Computed values

Task: estimate the PBE0@PBE result for a (010) slab of InGa$_{5}$As$_{6}$ (indium gallium arsenide) (Cm) (slab thickness = 18.2 Å).
Answer: ionisation energy 5.6 eV

Q: What does BLYP give for Ge1 Si5(100) (I$\bar{4}$m2) (film thickness: 3.9 Å, termination: H)?
A: The ionisation energy is 4.8 eV.

Task: estimate the GGA-PBEsol result for a (100) slab of Li$_{2}$VAlO$_{4}$ (lithium vanadium aluminum oxide) (Pmmn) (slab thickness = 4.0 Å).
Answer: ionisation energy 2.7 eV

Q: What does HSE06@PBE give for a (110)-oriented film of silicon disulfide (about 10 Å thick, with tellurium in place of the outermost sulfur)?
A: The ionisation energy is 6.3 eV.

Q: What does GGA-PBEsol give for the (0001) surface of hexagonal Gd2O3 (P-3m1) (17.5 Å film)?
A: The ionisation energy is 5.9 eV.

Task: estimate the r²SCAN+SOC result for a (100) slab of lautite (CuAsS) (slab thickness = 5.6 Å).
Answer: ionisation energy 4.6 eV

Q: What does HSE06@PBE give for a 2D form of Bi1 I2 La1 O2 (P4mm) (layer count 3) (remark: doubtful)?
A: The ionisation energy is 7.0 eV.

Task: estimate the MS2 result for cesium hexafluorogermanate(110) (Fm$\bar{3}$m) (slab thickness = 9.7 Å).
Answer: ionisation energy 8.3 eV

Task: estimate the r²SCAN+rVV10 result for a (001) film of FeSi (about 9 Å thick, with Pd for the outermost Fe) (remark: doubtful).
Answer: ionisation energy 4.7 eV

Q: What does HSE03 give for a 2D form of tellurium monoiodide?
A: The ionisation energy is 5.9 eV.

Q: What does r²SCAN+rVV10 give for a 2D form of Hf1 S2 Se2 Ti1 (Cm) (layer count 2)?
A: The ionisation energy is 5.9 eV.

Task: estimate the LAK result for a sheet of AlSe.
Answer: ionisation energy 6.2 eV

Q: What does HSE give for a 2D form of alpha-tin(II) selenide (layer count 3)?
A: The ionisation energy is 4.7 eV.
As measured, SnSe (orthorhombic (GeS-type, Pnma)) has an ionisation energy of 4.92 eV ((100) face, XPS secondary cut-off).

Task: estimate the WC result for ordered In$_{0.5}$Ga$_{0.5}$S(100) (Pmn2$_{1}$) (slab thickness = 3.8 Å).
Answer: ionisation energy 5.7 eV

Task: estimate the GGA-PBEsol result for the (110) surface of Pb2Sn4Se3Te3 (P2/m) (7.6 Å film).
Answer: ionisation energy 4.9 eV

Task: estimate the DFT-LDA result for a 2D form of Cl1 H1 O1 Pb1 (C2/m) (1L).
Answer: ionisation energy 6.2 eV